First-principles data

r²SCAN+U predicts that monoclinic Mn$_3$O$_4$ (C2/m, #12) has a calculated energy gap of 0.98 eV.

hybrid DFT (HSE06) predicts that monoclinic ScVO$_4$ (C2/m, #12) has a calculated energy gap of 3.83 eV. Experiment gives ScVO4 (I41/amd) an optical gap of 3.49 eV (77 K, lowest band of the luminescence excitation spectrum).

hybrid DFT (HSE06) predicts that rhombohedral Mn$_3$VSe$_8$ (R$\bar{3}$m, #166) has a calculated energy gap of 0.00 eV.

r²SCAN+rVV10 predicts that monoclinic C$_8$H$_4$N$_2$ (P2$_1$/c, #14) has a calculated energy gap of 3.39 eV.

hybrid DFT (HSE06) gives orthorhombic Sr$_5$Ge$_2$Te$_2$ (Cmce, #64) a calculated energy gap of 1.35 eV.

hybrid DFT (HSE06) predicts that La4SeS5 (Immm) has a calculated energy gap of 1.52 eV.

hybrid DFT (HSE06) predicts that orthorhombic SrCaSn$_3$ (Cmcm, #63) has a calculated energy gap of 0.00 eV.

hybrid DFT (HSE06) gives ScVIr2Sb2 (Pmn21) a calculated energy gap of 0.93 eV.

hybrid DFT (HSE06) gives monoclinic GaHfCl$_5$ (C2/c, #15) a calculated energy gap of 3.57 eV.

r²SCAN+rVV10 gives cubic Ca$_4$As$_2$Te (Fd$\bar{3}$m, #227) a calculated energy gap of 1.72 eV.

hybrid DFT (HSE06) gives tetragonal Ba$_2$ZnO$_2$F$_2$ (I4/mmm, #139) a calculated energy gap of 2.98 eV.

hybrid DFT (HSE06) gives rhombohedral NiGe(BO$_3$)$_2$ (R$\bar{3}$, #148) a calculated energy gap of 5.72 eV.

hybrid DFT (HSE06) predicts that ZnGa2Te3S (P1) has a calculated energy gap of 1.89 eV.

r²SCAN+rVV10 predicts that trigonal Pa(HPO$_3$)$_2$ (P$\bar{3}$m1, #164) has a calculated energy gap of 1.38 eV.

hybrid DFT (HSE06) gives tetragonal CuMg$_5$Ni$_2$O$_8$ (P4/mmm, #123) a calculated energy gap of 1.37 eV.

DFT (r2SCAN) gives Rb3Ba2RuO6 (C2/m) a calculated energy gap of 1.64 eV.

hybrid DFT (HSE06) predicts that trigonal Gd$_2$SiAt$_2$ (P$\bar{3}$m1, #164) has a calculated energy gap of 0.39 eV.

DFT (r2SCAN) gives tetragonal Ag$_3$Au$_4$Ge (I4/mmm, #139) a calculated energy gap of 0.00 eV.

hybrid DFT (HSE06) gives Cr2TaS6 (C2/m) a calculated energy gap of 0.00 eV.

hybrid DFT (HSE06) predicts that RbICl4 (I4/mcm) has a calculated energy gap of 3.46 eV.

DFT (r2SCAN) gives tetragonal VW$_4$Si$_{10}$ (I4/mmm, #139) a calculated energy gap of 0.00 eV.

hybrid DFT (HSE06) predicts that monoclinic K$_2$FeNp$_3$O$_{12}$ (C2/m, #12) has a calculated energy gap of 2.73 eV.

hybrid DFT (HSE06) predicts that orthorhombic Ca$_2$Ni$_2$Ge (Fdd2, #43) has a calculated energy gap of 0.00 eV.

hybrid DFT (HSE06) gives Hg2AuInS4 (I-42m) a calculated energy gap of 0.25 eV.

DFT (r2SCAN) gives monoclinic Sc$_2$Ru$_3$Ga$_5$ (C2/c, #15) a calculated energy gap of 0.00 eV.

r²SCAN+rVV10 predicts that Hg3Nb2(SO4)F10 (Fdd2) has a calculated energy gap of 2.71 eV.

hybrid DFT (HSE06) gives orthorhombic Nd$_3$S$_2$Br$_5$ (Pnma, #62) (remark: 4f levels left out) a calculated energy gap of 3.90 eV.

hybrid DFT (HSE06) gives C15H17ClN2 (P-1) a calculated energy gap of 4.42 eV.

r²SCAN+rVV10 gives triclinic C$_{16}$H$_{28}$Co$_2$N$_2$O$_{22}$P$_4$ (P$\bar{1}$, #2) a calculated energy gap of 1.50 eV.

hybrid DFT (HSE06) gives C15H13Cl2NO2 (P-1) a calculated energy gap of 3.99 eV.

hybrid DFT (HSE06) gives hexagonal K$_2$Na$_4$BiSb (P$\bar{6}$m2, #187) a calculated energy gap of 0.46 eV.

hybrid DFT (HSE06) gives tetragonal Ni$_2$RhCu (P4/mmm, #123) a calculated energy gap of 0.00 eV.